Simulation summary

| formula | symmetry | case | experiment | theory | remark | result |
|---|---|---|---|---|---|---|
| P4O8 | C2/c, no. 15 | - | - | r2SCAN+rVV10 shifted to the HSE06 gap | - | onset of direct absorption at 1 per μm 5.65 eV; calculated onset above band gap 0.02 eV; onset of direct absorption at 10 per μm 6.39 eV; direct absorption at 589 nm 0.00 per μm; efficiency of an ideal solar cell 0.5 μm thick by direct absorption 0.0 % |
| BiThNSe2 | P4/nmm | - | - | r2SCAN+rVV10 | - | field gradient Vzz (Bi) -44.2 ×10²¹ V/m²; field gradient's asymmetry (Bi) 0.00; quadrupole coupling size (Bi) 451 MHz; highest NQR line (Bi) 75.1 MHz; field gradient Vzz (Th) 37.0 ×10²¹ V/m²; field gradient's asymmetry (Th) 0.00 |
| CeHoH2I4 | P-6m2, no. 187 | - | - | hybrid DFT (HSE06) | 4f levels left out | calculated least direct gap 3.38 eV |
| Y3PdZn2 | P-3m1 | - | - | DFT (r2SCAN) | - | elastic constant (C11) 127 GPa; elastic constant (C12) 53.1 GPa; elastic constant (C13) 46.4 GPa; elastic constant (C33) 129 GPa; elastic constant (C44) 34.0 GPa; elastic constant (C14) 4.0 GPa |
| Ba2PdPt3Al4 | P-4m2, no. 115 | - | - | DFT (r2SCAN) | - | wavelength (dip in reflectance) 400 nm; reflectance (dip in reflectance) 29 % |
| Ba3HfS5 | I4/mcm, no. 140 | - | - | r2SCAN+rVV10 | - | energy above hull 75 meV/atom; cohesive energy 5.43 eV/atom; density 4.88 g/cm³; formation energy with spin-orbit coupling -2.240 eV/atom |
| AuClF2 | Pnna, no. 52 | - | - | r2SCAN+rVV10 shifted to the HSE06 gap | - | refractive index at 589 nm (along a) 2.00; refractive index at 589 nm (along b) 1.98; refractive index at 589 nm (along c) 2.32 |
| MnIr3 | I4/mmm | - | - | DFT (r2SCAN) | - | permittivity at 633 nm (ε1) -3.0; permittivity at 633 nm (ε2) 43 |
| Ca2Pt4AlSn3 | P-4m2, no. 115 | - | - | DFT (r2SCAN) | - | electrons per atom (filled shells, Pt 5d) 9.1; band centre from the Fermi level (filled shells, Pt 5d) -3.60 eV; electrons per atom (filled shells, Al 3p) 2.3; band centre from the Fermi level (filled shells, Al 3p) -3.45 eV; electrons per atom (filled shells, Sn 5s) 1.5; band centre from the Fermi level (filled shells, Sn 5s) -8.03 eV |
| GaGeAsS | P3m1, no. 156 | - | - | r2SCAN+rVV10 | - | electron density of states mass 0.99 m_e; effective density of conduction states at 300 K 2.5e+19 per cm³; distance to the next conduction band 0.58 eV; hole mass 0.40 m_e; hole density of states mass 1.2 m_e; effective density of valence states at 300 K 3.2e+19 per cm³ |
| Pt9Sn2Sb | P4/mmm | - | - | DFT (r2SCAN) | - | mean Bader charge (Pt) -0.39 e; mean Bader charge (Sn) 1.24 e; mean Bader charge (Sb) 1.06 e |
| Sr2ThF8 | I4/mmm, no. 139 | - | - | DFT (r2SCAN) | - | quadrupole coupling size (Th) 1358 MHz; highest NQR line (Th) 407 MHz; field gradient Vzz (F) 2.25 ×10²¹ V/m²; field gradient's asymmetry (F) 0.99 |
| MgSb2H2F14 | Pnma, no. 62 | - | - | DFT (r2SCAN) | - | mean Bader charge (Mg) 1.82 e; mean Bader charge (Sb) 3.42 e; mean Bader charge (H) 0.78 e; mean Bader charge (F) -0.73 e |
| CrPO4·H2O | C2/c, no. 15 | - | - | r2SCAN+U | - | electron mass (along [101]) 1.6 m_e; electron mass (along b) 42 m_e |
| Ta2S8At | I422, no. 97 | - | - | r2SCAN+rVV10 | - | nearest neighbours (S–S) 2.13 Å; nearest neighbours (Ta–S) 2.46 Å; nearest neighbours (S–At) 3.23 Å |
| SrAgAu | Pnma, no. 62 | - | - | DFT (r2SCAN) | - | permittivity at 633 nm (ε1) -3.3; permittivity at 633 nm (ε2) 19 |
| Sr2OsH6 | Fm-3m, no. 225 | - | - | DFT (r2SCAN) | - | field gradient Vzz (Sr) 0.00 ×10²¹ V/m²; field gradient Vzz (Os) 0.00 ×10²¹ V/m²; field gradient Vzz (H) 1.02 ×10²¹ V/m²; field gradient's asymmetry (H) 0.00; quadrupole coupling size (H) 0.070 MHz; highest NQR line (H) 0.053 MHz |
| Zr4IrZn3 | Pmmm, no. 47 | Mössbauer signal from 193Ir nuclei | - | DFT (r2SCAN) | - | isomer shift against Ir metal (Ir) 1.88 mm/s |
| C6H2CdN2O4 | P21/c | - | volume 11.26 Å³/atom (292 K, diffraction) | r2SCAN+rVV10 | - | volume 10.8 Å³/atom |
| Sr3In2Ge4 | C2/m | - | - | DFT (r2SCAN) | - | elastic constant (C11) 66.4 GPa; elastic constant (C12) 43.3 GPa; elastic constant (C13) 23.5 GPa; elastic constant (C22) 101 GPa; elastic constant (C23) 15.7 GPa; elastic constant (C33) 94.4 GPa |
| Nb14MoPd | P4/mmm | - | - | DFT (r2SCAN) | - | mean Bader charge (Nb) 0.15 e; mean Bader charge (Mo) -0.68 e; mean Bader charge (Pd) -1.36 e |
| Zn15Ga | P-6m2 | - | - | DFT (r2SCAN) | - | states at the Fermi level 0.20 per eV per atom |
| SrAs | Pbca, no. 61 | - | - | r2SCAN+rVV10 | - | calculated band gap 0.89 eV |
| CaYCuAu | Amm2, no. 38 | - | - | DFT (r2SCAN) | - | nearest neighbours (Cu–Au) 2.74 Å; nearest neighbours (Y–Au) 2.99 Å; nearest neighbours (Ca–Cu) 3.01 Å |
| K3ScIn2O6 | C2/m | - | - | DFT (r2SCAN) | - | hole mass (at 3° from a) 2.0 m_e; hole mass (along b) 2.4 m_e; hole mass (at 3° from the normal to the ab plane) 12 m_e |
| YHfIr | Pnma, no. 62 | - | - | DFT (r2SCAN) | - | plasma frequency 2.51 eV; rms Fermi velocity 2.52 ×10⁵ m/s; resistivity times mean free path 22.1 ×10⁻¹⁶ Ω m²; lowest plasma frequency 2.10 eV; highest plasma frequency 3.03 eV; resistivity times mean free path along best axis 16.0 ×10⁻¹⁶ Ω m² |
| Rb2CaPaTe4 | P2/m, no. 10 | - | - | r2SCAN+rVV10 shifted to the HSE06 gap | - | refractive index at 589 nm (at 35° from c) 2.30; refractive index at 589 nm (along b) 2.45; refractive index at 589 nm (at 17° from a) 2.50 |
| TiS2 | I4/m, no. 87 | - | - | DFT (r2SCAN) | - | calculated least direct gap 0.62 eV |
| K2ThNpTe4 | P2/m | - | - | r2SCAN+rVV10 | - | sizes of spin moments (with spin-orbit coupling, Np) 3.74 μB |
| Sr2CoMnO6 | I4/mmm | - | - | r2SCAN+U | - | interband ε2 (3 eV) 4.7; interband ε2 (5 eV) 2.3 |
| NaFeTiS3 | P2_1/m, no. 11 | - | - | DFT (r2SCAN) | - | field gradient Vzz (Na) 0.61 ×10²¹ V/m²; field gradient's asymmetry (Na) 0.36; quadrupole coupling size (Na) 1.52 MHz; highest NQR line (Na) 0.779 MHz; field gradient Vzz (Fe) -8.37 ×10²¹ V/m²; field gradient's asymmetry (Fe) 0.37 |
| Ba3Pt2Bi7 | P2/m, no. 10 | - | - | r2SCAN+rVV10 | - | states at Fermi level with spin-orbit coupling 0.44 per eV per atom |